Calculated properties

crystal, symmetry, system, functional, remark, calculated minimum vertical gap between the valence and conduction bands [eV], expt.
La3CuO2S3, "Pnma, orthorhombic", -, B3LYP, -, 2.41, -
chalcopyrite CuAlTe2, -, -, PBE0, -, 2.86, band gap = 2.06 eV
diaspore (AlO(OH)), -, -, PBE0, -, 8.41, -
hexagonal HoMnO3, "P63cm, hexagonal", -, vdW-DF-cx, 4f levels left out, 0.59, "optical gap = 1.35 eV (powder, absorption edge)"
CuP2, P21/c, on the r2SCAN structure, an optimally tuned hybrid with spin-orbit coupling, -, 1.42, -
cesium dysprosium zinc telluride CsDyZnTe3, "Cmcm, orthorhombic", -, B3LYP, 4f levels left out, 2.58, band gap = 2.12 eV (approximate value)
monoclinic HfO2, P21/c, on the r2SCAN structure, evGW0, -, 6.52, "smallest direct gap = 5.61 eV (monoclinic, powder, 300 K, diffuse reflectance)"
γ-CuI, F-43m, -, HSE06+D3, -, 2.74, band gap = 2.95 eV (298 K)
rubidium lead bromide RbPb2Br5, "I4/mcm, tetragonal", structure relaxed with r2SCAN+rVV10, HISS, -, 4.28, "optical gap = 3.51 eV (tetragonal layered, powder, optical absorption spectroscopy)"
wurtzite GaN, -, r2SCAN-optimized structure, G0W0@r2SCAN, -, 3.52, "band gap = 3.4 eV (wurtzite, optical)"
TlBiTe2, R-3m, on the r2SCAN+rVV10 structure, G0W0@HSE06, -, 0.80, -
scheelite-type BaWO4, I41/a, on the r2SCAN structure, LC-ωPBE, -, 12.05, -